First-principles data

Compound	Symmetry	Case	Theory	V/N [Å³/atom]	experiment
NiAs-type CuSn	P6$_{3}$/mmc	+1% biaxial strain in the (0001) plane	r²SCAN+SOC	18.8	unstrained CuSn (P63/mmc): volume = 19.33 Å³/atom (diffraction)
Sc3Al2GaN6	P3m1	-	OFR2	12.5	-
triclinic Sn$_{2}$Zn$_{2}$Cu$_{4}$Se$_{7}$S	P1	-	DFT-PBEsol	22.2	-
In3AuBi4	I-42m	-	DFT-r2SCAN	37.0	-